DFT results

LDA gives MgPb3SnSe5 (R3m) (on the lattice of MgPb3SnS5) a density of states within about 0.2 eV of the Fermi level of 0.030 states/eV per atom.

LDA predicts that MgZnIn (#216) has a density of states within about 0.2 eV of the Fermi level of 0.324 states/eV per atom, a mean Fermi velocity of 10.90 10⁵ m/s, a shear modulus (Hill average) of 30.48 GPa, a Young's modulus (Hill average) of 77.83 GPa, an elastic constant C11 of 92.54 GPa and an elastic constant C12 of 40.84 GPa.

r2SCAN+D4 gives Li2TlGaTe4 (#82) a hole mass (harmonic mean over directions) of 0.409 m_e.

MS0 predicts that Ag2PbCl4 (#12) has a volume of 28 Å³ per atom.

HISS predicts that Sr4AgAs (#10) has a density of states within about 0.2 eV of the Fermi level of 0.401 states/eV per atom.

r2SCAN gives Ba4Zr3PbO12 (Im-3m) a volume of 15 Å³ per atom.

HSE12 predicts that digallium pentatelluride (#87) (uniaxial [100] strain of +0.75%) has a theoretical band gap of 1.9 eV. In experiments on Ga2Te5 (I4/m), the smallest direct gap is 1.36 eV (film, optical absorption corrected for scattering).

PBEsol gives BaCa2S3 (#71) a theoretical band gap of 2.0 eV.

PBEsol predicts that Pb3Sn2S3Se2 (#160) (pressure: 0.5 GPa) has a lowest optical phonon at the zone centre (negative if imaginary) of 35.31 cm⁻¹.

HSE06 gives SrAlGaS4 (I222) a volume of 24 Å³ per atom.

r2SCAN gives CuMoO4-III (P-1) (remark: not the ground state; without LO-TO splitting) a highest zone-center phonon of 875 cm⁻¹.

PET-OMAD-S (machine-learned potential) predicts that BaMgAg (#187) has a bulk modulus of 26 GPa.

r2SCAN gives Ga6PAs5 (#21) a density of 5.112 g/cm³, a mean distance to the nearest neighbour of 2.420 Å, a lattice constant a of 5.630 Å, a lattice constant b of 16.89 Å, a lattice constant c of 5.630 Å and a mean distance from the Ga site to its 4 nearest neighbours of 2.438 Å.

PET-OMat-S (machine-learned potential) gives MgTaCo2 (#123) (biaxial ε∥ = +1.6%, (001) plane) (remark: without LO-TO splitting) a highest zone-center phonon of 304 cm⁻¹.

PET-OMat-S (machine-learned potential) predicts that Ta2NbIr (#123) has an elastic constant C44 of 65.52 GPa, a Poisson's ratio (Hill average) of 0.347, a longitudinal speed of sound in a polycrystal of 4.539 km/s, a transverse speed of sound in a polycrystal of 2.197 km/s and an elastic Debye temperature of 285.2 K.

PET-OMat-S (machine-learned potential) gives Sc2GaN3 (Cmcm) a volume of 11 Å³ per atom.